Calculated properties

1. In2MgO4 (No. 74): DFT-HSE06 calculated direct band gap 2.97 eV
2. CaTeO4 (Pbcn), temperature: 300, mass of: Ca, mass: 87.6: Boltzmann equation in r2SCAN, with Ca's mass set to 87.6 directionally averaged κL at room temperature from the r2SCAN phonon BTE with one element's mass altered 5.00 W/mK, r2SCAN Boltzmann-transport lattice thermal conductivity κl along the best-conducting direction at room temperature after mass substitution on one element 6.96 W/mK, lattice thermal conductivity along the least conductive direction at room temperature (BTE, r2SCAN, one element's atomic mass modified) 3.43 W/mK, r2SCAN-BTE phonon thermal conductivity anisotropy factor (highest/lowest direction) at room temperature after changing the atomic mass of one element 2.03, mean phonon thermal conductivity of the isotopically pure crystal at room temperature from the Boltzmann transport equation in r2SCAN, with the mass of one element altered 5.08 W/mK, mean relative phonon linewidth at room temperature (BTE, r2SCAN, one element's mass changed) 1.49 %
3. Ni4Fe5 (No. 139): DFT-PBEsol average phonon-limited current spin polarization 98 %, maximum current spin polarization in any direction (electron–phonon scattering only) 98 %, abs(mean current spin polarization), e–ph scattering only 98 %, lowest principal resistivity ρ_min at room temperature (phonon scattering only) 2.96 μΩ·cm
4. Ga2Au3Pt (No. 36): DFT-r2SCAN volume 17 Å³ per atom
5. hexagonal GaS: AMSET without the carriers' screening of phonons (r2SCAN's bands fitted to HSE06's, with spin-orbit coupling) p-type carrier mobility at room temperature computed with AMSET 84 cm²/Vs, p-type PF_max (AMSET, 300 K) 4.8 μW/(cm K²), Seebeck coefficient calculated with AMSET at room temperature and a hole concentration of 10¹⁹ cm⁻³ 263 μV K⁻¹, maximum p-type thermoelectric figure of merit at room temperature (assumed κL) 0.13, AMSET hole mobility along the second-best axis at room temperature 22 cm²/Vs, 1/τ_POP (holes, pure crystal, 300 K) 35.3 per ps; vs experimental value: hole mobility = 80 cm²/(V s) (295 K)
6. CaMg4Cu2 (P42/mnm): DFT-r2SCAN bulk elastic modulus 48 GPa
7. Zn3RuSc2 (No. 194), spin-orbit: if heavy: DFT-r2SCAN α²F-weighted log-average phonon energy from r2SCAN, including any correction for SOC 12.7 meV, clean-limit λL (r2SCAN, SOC-corrected where applicable) 65 nm, coherence length ξ of the defect-free superconductor from r2SCAN, with any correction for spin-orbit interaction 93 nm, spread of the SC gap Δ(k) over the FS (r2SCAN, incl. any SOC correction) 28 %, electron–phonon coupling constant times mean square phonon energy (r2SCAN, including any spin–orbit correction) 163 meV²
8. Zn4MoHf (No. 216): DFT-r2SCAN D_calc 10.07 g/cm³, signed distance to the hull of all other phases (positive above) -26 meV per atom, atomisation energy per atom 3.18 eV/atom, DOS at EF 0.41 per eV per atom
9. ordered IrBr0.5Cl2.5 (No. 8): DFT-r2SCAN shear modulus 11 GPa, Young modulus 27 GPa
10. NiBaGe (No. 62): r2SCAN+rVV10 net magnetization 0.0 μ_B/atom
11. Ni6O7 (No. 2): DFT-r2SCAN E_form -1.1 eV/atom
12. TlScCa (No. 62), spin-restricted: DFT-r2SCAN E_form -0.4 eV/atom
13. InScO3 (No. 185), temperature: 300: DFT-HSE06 κL,c (300 K, BTE, HSE06) 3.39 W/mK
14. ordered W0.2Mo0.8 (No. 12): DFT-r2SCAN net magnetization 0.0 μ_B/atom
15. AgY2Te (No. 63): DFT-HSE06 E_form -0.9 eV/atom
16. Cu3YO4 (No. 223): r2SCAN, from the optical spectrum intraband plasma energy ħω_p 1.07 eV